Computed values

| Compound | Symmetry | System | Functional | Remark | Result | lab value |
|---|---|---|---|---|---|---|
| CdAl₄O₇ | C2/c | - | WC | - | mean electron effective mass 0.40 electron masses | - |
| NiSi | P6₃/mmc | - | DFT-PBE | doubtful: it includes the strain energy of another functional's geometry | energy relative to the Pnma structure 480.1 meV/atom | - |
| Gd₂Ni₂₁C₆ | Fm-3m | - | PBE+U | - | lattice constant a 10.59 Å | - |
| BaCaTi₂O₆ | Fm-3m | (111) plane strained biaxially by +0.75% | DFT-r2SCAN | doubtful: the result may have an error that comes from the set-up or the analysis | hole mass (harmonic mean over directions) 1.244 m_e | - |
| InGaS₃ | C2/m | - | HSE06@PBE | - | theoretical smallest direct gap 1.190 eV | InGaS3 (P61): band gap 2.73 eV (imaging spectroscopic ellipsometry) |
| Sn₃PbO₄ | - | isolated sheet, uniaxial strain ε_yy = -1.6%, y in-plane and ⊥ shortest lattice vector | DFT-PBE | doubtful | electron affinity 2.6 eV | - |
| Au2SO4 | Fddd | - | SevenNet-0+D3(BJ) (machine-learned potential) | - | formation energy -0.7 eV per atom | - |
| Co₂ZrSi₂ | I4/mmm | (110) plane strained biaxially by -3% | LDA (VWN) | - | theoretical band gap 0.0 eV | - |
| PbHg2SSe2 | P-3m1 | - | DFT-PBE | - | density 8.829 g/cm³; mean distance to the nearest neighbour 2.893 Å; lattice constant a 4.149 Å; lattice constant c 10.07 Å; mean distance from the Hg site to its 6 nearest neighbours 2.873 Å | - |
| AuCu3-type YPt₃ | - | - | SevenNet-0 (machine-learned potential) | - | shear modulus (Hill average) 44.67 GPa; Young's modulus (Hill average) 123.2 GPa; elastic constant C11 218.5 GPa; elastic constant C12 146.0 GPa; elastic constant C44 51.38 GPa; Poisson's ratio (Hill average) 0.379 | - |
| Cd₃BiPAs₂ | P-6m2 | - | WC | doubtful | density of states within about 0.2 eV of the Fermi level 0.170 states/eV per atom | - |
| B11 TiAu | - | - | SevenNet-l3i5 (machine-learned potential) | without LO-TO splitting | highest zone-center phonon frequency 252 cm⁻¹ | - |
| Ag₂PbSnSe₄ | I-4 | shear strain of +3.38% between the [110] and [001] directions | HSE06@PBE | - | theoretical band gap 1.1 eV | - |
| W₂SSe₃ | - | isolated sheet | Stillinger-Weber (force field) | - | mean in-plane Young's modulus of the sheet 123.6 N/m | - |
| Co2PtNi2 | R3m | - | EAM (force field) | - | elastic constant C44 56.55 GPa | - |
| L12 TaIr₃ | - | (001) plane strained biaxially by +1.5% | CHGNet 0.3.0 (machine-learned potential) | - | volume 15 Å³ per atom | unstrained TaIr3 (Pm-3m): volume 14.67 Å³/atom (diffraction) |